DFT results

HISS+SOC run on tetragonal Ti₂InAl (I4̄m2) finished: calculated band gap = 0.00 eV
WC run on monoclinic Ta₂NbC₂ (C2/c) (remark: doubtful: it includes the strain energy of another functional's geometry) finished: formation energy = -0.65 eV atom⁻¹
DD-RSH-CAM run on orthorhombic Sc₂AlN₃ (Immm), +3.6% uniaxial strain along [010], other dimensions held finished: calculated band gap = 1.85 eV
r2SCAN+D3(BJ)-ATM run on orthorhombic TiSi₃C₄ (Pmm2) finished: CBM effective mass = 0.47 m_0
HSE06 run on orthorhombic Ca₄PdPtAu₂P₄ (Imm2) finished: elastic Debye temperature θD = 295.6 K
r2SCAN+SOC run on tetragonal Zr₄CuZn (P4/mmm) finished: volume = 19.8 Å^3/atom
r2SCAN+D3(BJ) run on TiVGe (Ima2) finished: volume = 14.7 Å^3/atom
vdW-DF3-opt2 run on tetragonal Mg₂ScZrAu₂Ag₂ (P4̄m2) finished: volume = 18.6 Å^3/atom
HSE06 run on monoclinic PbSnS₃ (C2/m), on the lattice of BaSnS3 finished: calculated smallest direct gap = 1.418 eV [lab value: unstrained PbSnS3 (orthorhombic, Pnma): band gap 1.05 eV]
LDA run on tetragonal ScTiZr₆Cu₄ (I4mm), -2.4% biaxial strain in the (001) plane finished: density of states within about 0.4 eV of the Fermi energy = 0.762 states/eV per atom
LDA run on tetragonal Sc₃ZrAs₂ (P4̄m2) finished: formation energy = -1.05 eV atom⁻¹
r2SCAN run on trigonal Hf₂SnPtS₈ (P3m1) finished: hole eff. mass (directional harmonic avg.) = 1.956 m_0
optPBE-vdW run on AuCu5Sn2 (I4/mmm) finished: formation energy = 0.06 eV atom⁻¹
rev-vdW-DF2 run on orthorhombic TiMoRuPt (Ama2) (remark: doubtful: it includes the strain energy of another functional's geometry) finished: formation energy = -0.33 eV atom⁻¹
r2SCAN run on tetragonal SrPd₂Si₂ (I4/mmm) finished: electrical resistivity at 300 K = 23.3 μΩ·cm
r2SCAN run on monoclinic SrCoS₂O₈ (C2/m) finished: lowest optical phonon frequency at Γ (imaginary shown as negative) = -171.8 cm⁻¹
PBEsol run on tetragonal Si₃GeO₈ (P4̄) finished: highest zone-center phonon frequency of the computed cell = 1125 cm⁻¹, E_mix (ref. SiO₂ and GeO₂, both I4̄2d) = 10.39 meV atom⁻¹
r2SCAN run on tetragonal CoTi (P4/mmm), on the lattice of CoMn finished: highest zone-center phonon frequency of the computed cell = 354.1 cm⁻¹, largest atomic spin magnetic moment = 1.155 Bohr magnetons
LDA run on K4SeSO6 (P3m1), -3% biaxial strain in the (0001) plane finished: E_strain = 7.440 meV atom⁻¹, mean in-plane stress σ∥ (positive = tensile) = -2.370 GPa
PBEsol run on Au2Cu (P4/nmm) (remark: without LO-TO splitting) finished: highest-frequency Γ mode without LO–TO splitting = 219 cm⁻¹
LDA run on V3B2 (P4/mbm) finished: density of states within about 0.2 eV of the Fermi energy = 0.361 states/eV per atom
r2SCAN+SOC run on orthorhombic Ta₂SiC (Immm) finished: volume = 14.6 Å^3/atom
PBEsol run on monoclinic Ag₂GeS₃ (Cc), +0.5% biaxial strain in the (010) plane finished: volume = 21.6 Å^3/atom [lab value: unstrained Ag2GeS3 (Cmc21): volume 22.06 Å³/atom (diffraction)]
PBEsol run on rhombohedral KNa₂BiBr₆ (R3), +1.6% biaxial strain in the (0001) plane, other dimensions held (remark: without LO-TO splitting) finished: highest-frequency Γ mode without LO–TO splitting = 159 cm⁻¹
PET-OMAD-S (machine-learned potential) run on cubic Cd₄SSe₃ (P4̄3m) finished: volume = 27.3 Å^3/atom
r2SCAN run on trigonal TaWMo₄ (P3̄m1) finished: formation energy = -0.08 eV atom⁻¹
HSE06 run on tetragonal HgSc₂Se₄ (P4̄2m), on the lattice of HgGa2Se4 finished: calculated smallest direct gap = 1.793 eV
HSE06 run on Cd3HgSTe3 (P3m1) finished: calculated band gap = 0.64 eV
LDA run on monoclinic ZrTiTe₄ (P2/m), +3.6% shear strain between [010] and [100] (remark: without LO-TO splitting) finished: highest-frequency Γ mode without LO–TO splitting = 255 cm⁻¹
r2SCAN+SOC run on cubic Mn₃ZnC (Pm3̄m) finished: density of states within about 0.2 eV of the Fermi energy = 0.374 states/eV per atom, largest atomic spin magnetic moment = 3.402 Bohr magnetons, max. abs. orbital moment on a single atom = 0.002 Bohr magnetons [lab value: ordered moment 1.6 μB (cubic, for Mn, ferromagnetic cubic phase, between 233 K and 380 K)]
MACE-MPA-0 (machine-learned potential) run on tetragonal AgIn₃As₂S₂ (P4̄m2) finished: volume = 27.6 Å^3/atom
r2SCANh run on monoclinic CaGe₃S₄ (Pm) finished: calculated band gap = 1.11 eV